PET-MAD-S 1.6+D3(BJ) (machine-learned potential) predicts that platinum(IV) sulfide [P-3m1] (-1.6% (0001) biaxial strain) (remark: doubtful: it relaxed to a cell whose proportions differ from the given one's by over 8%) has a volume of 18.4 Å^3/atom. In experiments on unstrained PtS2 (P-3m1), the volume is 18.26 Å³/atom (diffraction).

GGA-PBEsol predicts that hcp metallic lithium [P63/mmc] (+3.6% (11-20) biaxial strain) has a volume of 21.2 Å^3/atom. As measured, unstrained Li (P63/mmc) has a volume of 21.34 Å³/atom (78 K, diffraction).

PET-OMat-S (machine-learned potential) gives hexagonal trilithium antimonide [P63/mmc] a volume of 19.8 Å^3/atom. Experiment gives it a volume of 19.88 Å³/atom (diffraction).

GFN1-xTB (tight binding) predicts that SnSi2 [I4/mmm] has a volume of 16.7 Å^3/atom.

MACE-MPA-0 (machine-learned potential) predicts that CuVOTe [P4/nmm] (-0.5% (001) biaxial strain) has a volume of 16.9 Å^3/atom.

GGA-PBEsol gives β-HGaO2 (+1% (001) biaxial strain) a volume of 7.9 Å^3/atom. When unstrained HGaO2 (Pnma) is measured, the volume is 8.19 Å³/atom (diffraction).

LDA gives HfTi3Si4 [Pmma] a volume of 14.5 Å^3/atom.

GGA-PBE gives Mn2PtPdNi4 [Pmmm] a volume of 12.7 Å^3/atom.